Computed values

We ran mBJ on CrAlF6 (R-3) and found that its calculated energy gap is 4.86 eV.
We ran HSE06 on CaLi2SiSe4 (I-4) and found that its crystal density is 3.158 g/cm³, its average nearest-neighbor distance is 2.433 Å, its lattice parameter a is 6.008 Å, its cell length c is 11.59 Å and its average Ca-site bond length (4 nearest neighbors) is 2.825 Å.
When the Ta-Ti-W compound Ta3Ti2W (Cmmm) is calculated with PBEsol, the electronic DOS in a window of about ±0.2 eV centered on the Fermi energy is 1.295 states/eV per atom, the G_H is 66.17 GPa, the VRH Young's modulus is 176.9 GPa, the Voigt-Reuss-Hill Poisson ratio ν_VRH is 0.337, the longitudinal sound velocity v_l (polycrystalline) is 4.466 km s⁻¹ and the polycrystalline transverse sound velocity is 2.215 km s⁻¹.
We ran r²SCAN+rVV10 on AgBa2AsO6 (I4/m) and found that its average electron effective mass is 2.47 m₀.
When MgBa2S2I2 (I4/mmm) is calculated with PET-OMat-S+D3(BJ) (machine-learned potential), the elastic stiffness coefficient c44 is 13.72 GPa, the Voigt-Reuss-Hill Poisson ratio ν_VRH is 0.265, the longitudinal sound velocity v_l (polycrystalline) is 3.631 km s⁻¹, the polycrystalline transverse sound velocity is 2.054 km s⁻¹ and the Debye temperature from elastic wave velocities is 216.1 K.
We ran r²SCAN on the Pd-Cu-Ni-Sn compound PdCuNiSn2 (P3m1) and found that its calculated energy gap is 0.00 eV.
We ran HSE06 on calcium tin nitride (CaSnN2) (I-42d) and found that its calculated energy gap is 2.34 eV. Measurements on CaSnN2 (R-3m) find a band gap of 2.3 eV (UV-vis diffuse reflectance).
We ran HSE06 on In2At3 (I4_1/amd) and found that its calculated energy gap is 0.00 eV.
When the Nb-Pd compound Nb2Pd (P4/nmm) (at 2 GPa) is calculated with r²SCAN, the calculated energy gap is 0.00 eV.
We ran r²SCAN on BeMg2Zn2Te5 (R3m) (+2.4% uniaxial strain along [1-100]) and found that its strain energy per atom is 2.876 meV/atom and its σ (uniaxial, tension positive) is 1.306 GPa.
When magnesium indium titanium oxide (MgIn2TiO6) (R3) is calculated with r²SCAN (remark: without LO-TO splitting), the maximum zone-center phonon frequency (no LO-TO splitting) is 677 1/cm.
When Nb5TaAs2P4 (Imm2) (-3% biaxial strain in the (001) plane) is calculated with HSE06, the calculated energy gap is 0.00 eV.
We ran PBEsol+DMFT on Heusler TiCo2Al (Fm-3m) and found that its calculated energy gap is 0.00 eV.
When CdRuSrBaO6 (Cm) is calculated with LAK (remark: doubtful: it includes the strain energy of another functional's geometry), the ΔE_mix vs. C2/m Sr2RuCdO6 and C2/m Ba2RuCdO6 is 8.429 meV/atom.
When aluminum niobium oxide (AlNbO4) (I4_1md) is calculated with PBEsol, the static ε_r is 104.2. In experiments on AlNbO4 (C2/m), the static permittivity is 12 (ceramic, at microwave frequency).
We ran MACE-MPA-0 (machine-learned potential) on Yb2O2Se (P-3m1) (remark: doubtful: it relaxed to a cell whose proportions differ from the given one's by over 8%) and found that its lowest q = 0 optical phonon frequency ν_opt (minus sign if imaginary) is 23.53 1/cm.
When Cs2NiF5 (P4/mmm) is calculated with HISS, the directional harmonic mean hole mass ⟨1/m_h*⟩⁻¹ is 1.725 m₀, the G_H is 14.18 GPa, the VRH Young's modulus is 35.74 GPa, the Γ-point frequency of the computational cell's topmost phonon branch is 609.6 1/cm, the highest spin moment of any atom is 0.883 Bohr magnetons and the Voigt-Reuss-Hill Poisson ratio ν_VRH is 0.260.
We ran LDA on the Ag-Sn compound Ag5Sn (C2) and found that its V/N is 16.9 Å³/atom.
When W6AlGa2C3 (Cm) is calculated with PBEsol, the longitudinal sound velocity v_l (polycrystalline) is 4.940 km s⁻¹, the polycrystalline transverse sound velocity is 2.620 km s⁻¹ and the Debye temperature from elastic wave velocities is 370.9 K.
When lithium silver bromide (LiAg4Br5) (I4/m) is calculated with PBEsol, the lowest q = 0 optical phonon frequency ν_opt (minus sign if imaginary) is 34.88 1/cm.
When WNb (P42/mmc) is calculated with r²SCAN, the crystal density is 13.41 g/cm³, the average nearest-neighbor distance is 2.641 Å, the lattice parameter a is 5.138 Å, the cell length c is 5.192 Å and the average Nb-site bond length (14 nearest neighbors) is 2.999 Å.
We ran PBEsol on the Au-In-Sn compound Au2In3Sn (P-4m2) (remark: without LO-TO splitting) and found that its maximum zone-center phonon frequency (no LO-TO splitting) is 147 1/cm.
We ran r²SCAN on Mg6SSe2Te3 (Pm) (+1.2% biaxial strain in the (100) plane) and found that its strain energy per atom is 1.745 meV/atom and its average in-plane stress (tensile positive) is 0.798 GPa.
We ran PET-MAD-S 1.6 (machine-learned potential) on lithium gold hydride (LiAuH2) (R-3m) (+3% uniaxial strain along [0001]) and found that its V/N is 10.8 Å³/atom.